LaMoN3 [P4mm] / PBE / lattice constant a: 3.885 Å / lattice constant c: 4.623 Å / density: 6.589 g/cm³ / mean distance to the nearest neighbour: 2.014 Å
CsInOS [Pmm2] / PBE / lattice constant a: 3.661 Å / lattice constant b: 4.146 Å / lattice constant c: 7.341 Å / density: 4.408 g/cm³ / mean distance to the nearest neighbour: 2.415 Å / shortest distance from Cs to its first shell of neighbours: 2.864 Å
CoNi3Si8 [P4/mmm], (001) plane strained biaxially by -1% / PBE / lattice constant a: 3.796 Å / lattice constant c: 10.92 Å / density: 4.850 g/cm³ / mean distance to the nearest neighbour: 2.323 Å / shortest distance from Co to its first shell of neighbours: 2.317 Å / longest distance from Co to its first shell of neighbours: 2.317 Å
SmCo2ZnGa [P4/nmm] / PBE / lattice constant a: 4.066 Å / lattice constant c: 9.996 Å
Mg4FeIn [Cmcm] / PBE / lattice constant a: 5.857 Å / lattice constant b: 9.814 Å / lattice constant c: 8.671 Å
L10 CoNi [P4/mmm], P = 15 GPa / PBEsol / lattice constant a: 2.381 Å / lattice constant c: 3.466 Å / density: 9.943 g/cm³ / mean distance to the nearest neighbour: 2.381 Å / shortest distance from Ni to its first shell of neighbours: 2.381 Å / longest distance from Ni to its first shell of neighbours: 2.416 Å
bcc Mo, P = 5 GPa / PBEsol / lattice constant a: 3.113 Å / density: 10.57 g/cm³ / mean distance to the nearest neighbour: 2.696 Å / shortest distance from Mo to its first shell of neighbours: 2.696 Å / longest distance from Mo to its first shell of neighbours: 2.696 Å / change in volume: -1.702 %; vs measured: Mo (Im-3m) at ambient pressure: a = 3.15 Å; Mo (bcc, Im-3m) at ambient pressure: density 10.21 g/cm³ (273 K)
Pr2TiAlO6 [R-3], +1% [0001] uniaxial strain / PBE / lattice constant a: 5.467 Å / lattice constant c: 13.41 Å / density: 6.499 g/cm³ / mean distance to the nearest neighbour: 2.033 Å / shortest distance from Pr to its first shell of neighbours: 2.474 Å / longest distance from Pr to its first shell of neighbours: 2.474 Å
GeBiGaTe4 [R3m], -1% biaxial strain in the (0001) plane / rev-vdW-DF2 / lattice constant a: 4.184 Å / lattice constant c: 40.70 Å / density: 6.956 g/cm³ / mean distance to the nearest neighbour: 2.931 Å / shortest distance from Bi to its first shell of neighbours: 3.047 Å / longest distance from Bi to its first shell of neighbours: 3.267 Å
GdFeO3-type BiMnO3 / PBE+U / lattice constant a: 5.741 Å / lattice constant b: 7.748 Å / lattice constant c: 5.624 Å
ScNbC2 [R-3m] / PBEsol / lattice constant a: 3.175 Å / lattice constant c: 15.78 Å / density: 5.852 g/cm³ / mean distance to the nearest neighbour: 2.236 Å
Ru2Ir5Co5 [P3m1], -1.5% biaxial strain in the (0001) plane / PBEsol / lattice constant a: 2.617 Å / lattice constant c: 24.97 Å / density: 16.34 g/cm³ / mean distance to the nearest neighbour: 2.524 Å / shortest distance from Ir to its first shell of neighbours: 2.554 Å / longest distance from Ir to its first shell of neighbours: 2.726 Å
monoclinic Li2ZrO3, (001) plane strained biaxially by +1% / PBE / lattice constant a: 5.509 Å / lattice constant b: 9.166 Å / lattice constant c: 5.454 Å / density: 4.020 g/cm³ / mean distance to the nearest neighbour: 2.086 Å / shortest distance from Li to its first shell of neighbours: 2.058 Å; vs measured: Li2ZrO3 (C2/c): a = 5.422, b = 9.022, c = 5.419 Å (neutron powder diffraction, on the paper's own axes); unstrained Li2ZrO3 (C2/c): density 4.15 g/cm³
PbCdSeTe [R3m], -1% biaxial strain in the (0001) plane / PBE / lattice constant a: 4.309 Å / lattice constant c: 21.48 Å / density: 7.589 g/cm³ / mean distance to the nearest neighbour: 2.989 Å / shortest distance from Se to its first shell of neighbours: 2.893 Å / longest distance from Se to its first shell of neighbours: 3.117 Å
ordered Sn0.75Ge0.25O2 [Pmmm] / PBE / lattice constant a: 3.169 Å / lattice constant b: 6.689 Å / lattice constant c: 6.756 Å / density: 6.456 g/cm³ / mean distance to the nearest neighbour: 2.023 Å / shortest distance from Sn to its first shell of neighbours: 2.046 Å
CoTiO3 [R-3] / PBE / lattice constant a: 5.063 Å / lattice constant c: 14.00 Å / density: 4.963 g/cm³ / mean distance to the nearest neighbour: 1.917 Å / shortest distance from Ti to its first shell of neighbours: 1.885 Å / longest distance from Ti to its first shell of neighbours: 2.112 Å; vs measured: a = 5.066, c = 13.918 Å (ilmenite type, 298 K, X-ray diffraction), density 4.986 g/cm³ (X-ray)
SiC [R3m] / PBEsol / lattice constant a: 3.081 Å / lattice constant c: 31.04 Å / density: 3.130 g/cm³ / mean distance to the nearest neighbour: 1.818 Å; vs measured: SiC (4H, P63mc): density 3.235 g/cm³
delta-Pd2Al3 [P-3m1], +3% biaxial strain in the (11-20) plane / PBEsol / lattice constant a: 4.270 Å / lattice constant c: 5.319 Å / density: 5.974 g/cm³ / mean distance to the nearest neighbour: 2.563 Å / shortest distance from Pd to its first shell of neighbours: 2.544 Å / longest distance from Pd to its first shell of neighbours: 3.016 Å; vs measured: unstrained Pd2Al3 (δ, P-3m1): a = 4.227, c = 5.167 Å; unstrained Pd2Al3 (P-3m1): density 6.132 g/cm³ (X-ray)
KLaZr2O6 [Pmma] / PBE / lattice constant a: 5.840 Å / lattice constant b: 8.337 Å / lattice constant c: 5.839 Å / density: 5.332 g/cm³ / mean distance to the nearest neighbour: 2.190 Å / shortest distance from O to its first shell of neighbours: 2.066 Å
Y2GaN3 [P-3m1], P = 10 GPa / PBEsol / lattice constant a: 3.283 Å / lattice constant c: 7.724 Å / density: 6.671 g/cm³ / mean distance to the nearest neighbour: 2.266 Å / mean distance from the Ga site to its 6 nearest neighbours: 2.200 Å
SnGeSiS6 [Cc], P = 1 GPa / PBE / lattice constant a: 12.87 Å / lattice constant b: 12.90 Å / lattice constant c: 5.912 Å / density: 3.098 g/cm³ / mean distance to the nearest neighbour: 2.209 Å / shortest distance from Si to its first shell of neighbours: 2.130 Å
Pd3Ni4 [R3m], ISPIN = 1 / PBEsol / lattice constant a: 2.623 Å / lattice constant c: 43.44 Å / density: 10.66 g/cm³ / mean distance to the nearest neighbour: 2.509 Å
GaAl2N3 [P3m1], (11-20) plane strained biaxially by -1% / PBEsol / lattice constant a: 3.105 Å / lattice constant c: 7.574 Å / density: 4.318 g/cm³ / mean distance to the nearest neighbour: 1.888 Å / shortest distance from N to its first shell of neighbours: 1.874 Å / longest distance from N to its first shell of neighbours: 1.942 Å
rutile-type WO2 / PBE / lattice constant a: 4.997 Å / lattice constant c: 2.700 Å / density: 10.63 g/cm³ / mean distance to the nearest neighbour: 1.982 Å; vs measured: WO2 (P21/c): density 11 g/cm³